Calculated properties

Task: estimate the r2SCAN+rVV10 result for the platinum iridium selenide Pt2IrSe6 in C2/m, monoclinic.
Answer: volume per atom 22 Å^3/atom

Q: What does r2SCAN give for the cerium thorium nitride CeTh2N4 in Pbam, orthorhombic?
A: The volume per atom is 16 Å^3/atom.

Q: What does r2SCAN+rVV10 give for Sr8As5Br in I-4, tetragonal?
A: The volume per atom is 30 Å^3/atom.

Task: estimate the r2SCAN+rVV10 result for C5H4N6O4 in Pca2_1, orthorhombic.
Answer: volume per atom 11 Å^3/atom
Measurements on it find a volume of 11.19 Å³/atom (173 K, diffraction).

Task: estimate the r2SCAN+rVV10 result for C8H20N2O10 in P2_1/c, monoclinic.
Answer: volume per atom 8 Å^3/atom

Q: What does r2SCAN give for Li2(BH4)(NH2) in R-3, rhombohedral?
A: The volume per atom is 9 Å^3/atom.
In experiments on it, the volume is 9.33 Å³/atom (298 K, diffraction).

Task: estimate the r2SCAN result for Ca3Au3Ga2 in Cmcm.
Answer: volume per atom 23 Å^3/atom

Task: estimate the r2SCAN+U result for TlIn2NpI6 in R3.
Answer: volume per atom 48 Å^3/atom

Task: estimate the r2SCAN result for the titanium vanadium sulfide TiVS3 in R-3, rhombohedral.
Answer: volume per atom 18 Å^3/atom

Q: What does r2SCAN+rVV10 give for C10H18N8O14U in P-1, triclinic?
A: The volume per atom is 10 Å^3/atom.

Q: What does r2SCAN give for CoNi9Zn2 in P4/mmm?
A: The volume per atom is 11 Å^3/atom.

Q: What does r2SCAN give for RbK2IF8 in I-4m2, tetragonal?
A: The volume per atom is 17 Å^3/atom.

Task: estimate the r2SCAN+rVV10 result for C12H12ClN3O5 in P-1.
Answer: volume per atom 10 Å^3/atom

Task: estimate the r2SCAN+rVV10 result for C18H18CuN8O16 in P-1, triclinic.
Answer: volume per atom 10 Å^3/atom

Q: What does r2SCAN give for Y2AgGa3 in Cm?
A: The volume per atom is 21 Å^3/atom.

Q: What does r2SCAN give for the nickel boride Ni3B in Pnma, orthorhombic?
A: The volume per atom is 9 Å^3/atom.
Measurements on it find a volume of 9.48 Å³/atom (293 K, diffraction).